Computed values

Compound	Space group	System	Method	Remark	Result	experiment
beta-Ga$_2$O$_3$	-	-	r2SCAN	-	static dielectric constant κ 10.9	static permittivity = 10.2 (β, 297 K, at 5 to 500 kHz)
CuAg3Br4Cl4	C2/m	-	rVV10	doubtful	b lattice parameter 7.286 angstrom; average distance d$_{avg}$ from Ag to the 4 nearest atoms 2.607 angstrom; average distance d$_{avg}$ from Cu to the 4 nearest atoms 2.312 angstrom	-
CuCl3	C2/m	-	rVV10	not the ground state; doubtful: the gap is so narrow that the bands may be crossed or inverted	calculated VBM–CBM gap 0.11 eV	-
PtWS$_3$Te	P3m1, #156	fixed VPtS$_3$Te cell	SCAN	-	calculated VBM–CBM gap 0.00 eV	-
Al$_4$Rh$_2$MoNb	P$\bar{4}$m2, #115	-	PBEsol	without LO-TO splitting	top zone-centre optical mode 393 1/cm	-
Ag$_4$PtCu	C2/m, #12	-	r2SCAN+SOC	-	E$_{form}$ 0.04 eV atom⁻¹	-
MgCdZn	Imma	-	mBEEF	-	volume per atom 19.1 A^3/atom	-
Sn$_2$CdMgP$_2$As$_2$	P1, #1	-1.5% axial strain in the [100] direction	HSE06	-	volume per atom 26.4 A^3/atom	-
Sc6CuAuIn4	I4/mmm	-1.5% biaxial strain in the (001) plane	HSE06	-	density of states within about 0.4 eV of the Fermi energy 0.521 states/eV per atom; E$_{strain}$ 2.811 meV/atom; average in-plane stress (tensile positive) -1.291 GPa	-
Hg$_2$Li$_2$RbCsS$_4$	Cmm2, #35	-	vdW-DF3-opt2	-	volume per atom 26.2 A^3/atom	-
Zn$_6$S$_5$Te	Cm, #8	-	PBEsol	without LO-TO splitting	top zone-centre optical mode 336 1/cm	-
Cd$_2$Pb$_2$S$_3$Te	Pm, #6	+4.5% axial strain in the [010] direction	r2SCAN	-	calculated direct band gap 1.794 eV	-
FeGaCu$_2$Te$_4$	I$\bar{4}$, #82	-	mBEEF	-	net magnetization 0.42 μB/atom	-
ordered Ge$_{0.2}$Si$_{0.8}$C	Imm2, #44	-	r2SCAN	-	density 3.826 g cm⁻³; average distance from each atom to its closest neighbor 1.890 angstrom; a 3.110 angstrom; b lattice parameter 15.55 angstrom; c 4.397 angstrom; mean distance between the germanium site and the 4 closest atoms 1.963 angstrom	-
MoHf$_2$	Cmcm, #63	-	r2SCAN	-	density 12.70 g cm⁻³; average distance from each atom to its closest neighbor 2.725 angstrom; a 3.381 angstrom; b lattice parameter 14.22 angstrom; c 4.928 angstrom; mean distance between the hafnium site and the 14 closest atoms 3.171 angstrom	-
PdFe$_3$B$_2$	Fmm2, #42	-	PBEsol	-	density of states within about 0.4 eV of the Fermi energy 0.674 states/eV per atom; DOS spin polarization near E$_F$ -28.68 %; highest zone-center phonon frequency of the computed cell 552.7 1/cm; maximum local spin moment 2.182 μ_B	-
TiRh3	P63/mmc	-	r2SCAN+SOC	-	density of states within about 0.2 eV of the Fermi energy 0.773 states/eV per atom	-
BiCa$_2$Br	R$\bar{3}$m, #166	+1% axial strain in the [0001] direction	PBEsol	without LO-TO splitting	top zone-centre optical mode 196 1/cm	-
ZnCaLiF$_6$	P312, #149	-	PBEsol	-	second-order elastic constant C$_{44}$ 39.23 GPa; Poisson's ratio (Voigt–Reuss–Hill average) 0.332; aggregate compressional wave velocity V$_P$ 5.298 km/s; S-wave velocity of the polycrystalline material 2.659 km/s; Debye temperature Θ$_D$ from the average sound velocity 385.7 K	-
Mg3ZnSi2O8	Cm	+1% uniaxial strain along [001]	r2SCAN	-	calculated direct band gap 4.553 eV	-
HfSn3S7Se	P3m1	-	LDA	doubtful: it includes the strain energy of another functional's geometry	E$_{form}$ -0.78 eV atom⁻¹	-
RhCu	R-3m	-	PBEsol	-	(ρλ)_ab 4.752 10⁻¹⁶ Ω m²; c-axis resistivity scaling figure of merit (ρ$_{0λ}$) 5.339 10⁻¹⁶ Ω m²	-
two-layer pseudowollastonite (CaSiO$_3$)	-	ε$_{biax}$ = +1% in the (001) plane	rigid-ion Morse (force field)	-	volume per atom 13.6 A^3/atom	unstrained CaSiO3 (C2/c): volume = 13.27 Å³/atom (diffraction)
PbSrO$_3$	R$\bar{3}$, #148	fixed BaPbO$_3$ cell	AK13	-	average ε$_∞$ 4.147; polarization-averaged long-wavelength refractive index 2.037	-